Calculations on Bi2MgTe3I2 [P-3m1, trigonal] with r2SCAN+rVV10 yield a formation energy of -0.6 eV/atom.
Calculations on LuMnFe2Be2 [Cmmm, orthorhombic] with PBE yield a volume per atom of 13 A^3/atom.
With PBE, from the elastic constants, we obtain for BaPt4Ge12 [Im-3, cubic] a compressional wave speed in the polycrystal of 3.62 km s⁻¹, a vt (polycrystal) of 1.27 km s⁻¹ and an elastic Debye temperature of 150 K. In the lab, BaPt4Ge12 (Im-3) shows a Debye temperature of 247 K (polycrystal, calorimetric, T^3 term of the normal-state heat capacity below 6 K).
With r2SCAN, we obtain for the (310) surface of Nb [Im-3m] a work function φ of 3.7 eV. Measurements on it find a work function of 4.18 eV ((310) face).
Calculations on ScHfN2 [R-3m, rhombohedral] with PBEsol yield a logarithmic average phonon frequency ω_log of 38.7 meV, a defect-free London length λL of 35 nm, a ξ_clean of 1136 nm and a twice the first moment of the Eliashberg function α²F(ω) of 952 meV².
With r2SCAN+rVV10, we obtain for NdCo4B4 [P42/n, tetragonal] (remark: 4f moments left out; the magnetic order is undecided) a maximum local moment m_max of 0.17 Bohr magnetons, a μ_0M_s of 0.00 T, an absolute DOS spin polarization at EF of 0.0 % and an energy of the lowest non-ferromagnetic order relative to the ferromagnetic state of 0.0 meV per magnetic atom.
Calculations on BaHgO2 [P21212, orthorhombic] with PBEsol yield a computed minimum direct energy gap of 2.85 eV.
Calculations on Na3ScBr6 [P21/c, monoclinic] with r2SCAN yield a formation energy of -1.9 eV/atom.
With r2SCAN, we obtain for PbGeO3 [Pm-3m, cubic] a formation energy of -1.4 eV/atom.
With r2SCAN+rVV10, we obtain for NaTaO2 [P-6m2] a formation energy of -2.5 eV/atom.
Calculations on MgZr2N3 [C2/c, monoclinic] with r2SCAN yield a formation energy of -1.7 eV/atom.
With PBEsol, we obtain for BiVO4 [Pmn21, orthorhombic] a net magnetization of 0.0 μB per atom.
Calculations on Ba2PdTiO6 [P3m1, trigonal] with the Bethe-Salpeter equation (on r2SCAN's bands) yield a Bethe-Salpeter binding energy Eb of the first singlet exciton of 1.407 eV, a splitting between the lowest singlet and the lowest bright exciton of 993 meV, a total oscillator strength per unit volume of the lowest-energy bright exciton of 1.63 per nm³, a lowest bright exciton oscillator strength for optimally polarised light of 4.9 per nm³ and a ΔEST of 334.2 meV.
With r2SCAN, we obtain for La2MgO4 [I4/mmm, tetragonal] a computed electronic band gap of 2.9 eV.
With r2SCAN+rVV10, we obtain for LiCd2SbI2 [I-4m2, tetragonal] a net magnetization of 0.0 μB per atom.
Calculations on half-Heusler HfPtSn with HSE06 yield a computed minimum direct energy gap of 2.46 eV.
With r2SCAN, we obtain for HgTaS2 [P-6m2] a formation energy of -0.9 eV/atom.
With r2SCAN+rVV10, we obtain for SbPO4 [P21/m, monoclinic] a computed Kane energy at the minimum direct band gap of 3.16 eV.
Calculations on Ac2BeO4 [P21/c, monoclinic] with r2SCAN yield a high-frequency relative permittivity of 4.30, a lowest Γ-point optical vibrational wavenumber of 52 1/cm, a maximum phonon frequency ω_max at Γ (with NAC) of 845 1/cm and an average frequency ω_avg of the polar lattice vibrations of 91 1/cm.
With r2SCAN+rVV10, we obtain for TlICl [I4/mmm, tetragonal] a ρ_calc of 5.69 g/cm^3 and an atomisation energy per atom of 2.50 eV/atom.
Calculations on SrBrCl [P4/nmm, tetragonal] with PBEsol, of the electrons alone yield a RI of 1.893 and a birefringence Δn of 0.012.
Calculations on Hg2SCN [C2/m, monoclinic] with r2SCAN, of the electrons alone yield a birefringence Δn of 1.868 and a RI of 2.990.
With r2SCAN+rVV10, we obtain for PbY2I2 [P-3m1, trigonal] a computed electronic band gap of 0.2 eV.
Calculations on Rb2GeOS2 [C2/m, monoclinic] with the Bethe-Salpeter equation (on r2SCAN's bands) yield a total oscillator strength per unit volume of the lowest-energy bright exciton of 0.15 per nm³, a ΔEST of 465.1 meV, a lowest bright exciton oscillator strength for optimally polarised light of 0.5 per nm³, a Bethe-Salpeter binding energy Eb of the first singlet exciton of 0.990 eV, a splitting between the lowest singlet and the lowest bright exciton of 0.000 meV and an energy spacing from the lowest singlet exciton (S1) to the first nondark one of 0.000 meV.